1. hexagonal gallium monosulfide, +3% biaxial (0001) strain at constant perpendicular cell length: r²SCAN+D3(BJ) E_strained − E_unstrained 17.58 meV atom⁻¹, mean in-plane normal stress in the tension-positive convention 4.080 GPa
2. orthorhombic B3NP2 (#44): PET-OMAD-S (machine-learned potential) minimum optical phonon frequency ω_min at the Γ point (imaginary modes negative) 283.3 cm^-1
3. LuCrO3 (R-3c): GGA-PBEsol magnetic moment 0.00 μB/atom
4. monoclinic GeSi2N4 (#9), uniaxial [010] strain of +1%, laterally clamped: HSE06@PBE calculated min. direct gap 4.708 eV
5. triclinic Li2W2O7 (lithium ditungstate) (#2), ε_biax = +2% in the (001) plane: r²SCAN atomic volume 12.6 A^3/atom; vs experiment: unstrained Li2W2O7 (P-1): volume 12.26 Å³/atom (diffraction)
6. trigonal InBNAs (#156), pressure: 1 GPa: rev-vdW-DF2 volume strain εV -1.967 %
7. rhombohedral Al3Pt (#166): GGA-PBEsol atomic volume 15.6 A^3/atom
8. rhombohedral Bi3AsS3 (#160): HSE06@PBE calculated min. direct gap 2.048 eV